At the r2SCAN+rVV10 level, pavonite (AgBi$_{3}$S$_{5}$) shows a calculated band gap of 0.69 eV. In the lab, AgBi3S5 (C2/m) shows a band gap of 0.6 eV (polycrystal, 295 K, diffuse reflectance absorption edge).
At the DFT-HSE06 level, imiterite Ag$_{2}$HgS$_{2}$ shows a calculated direct band gap of 1.44 eV.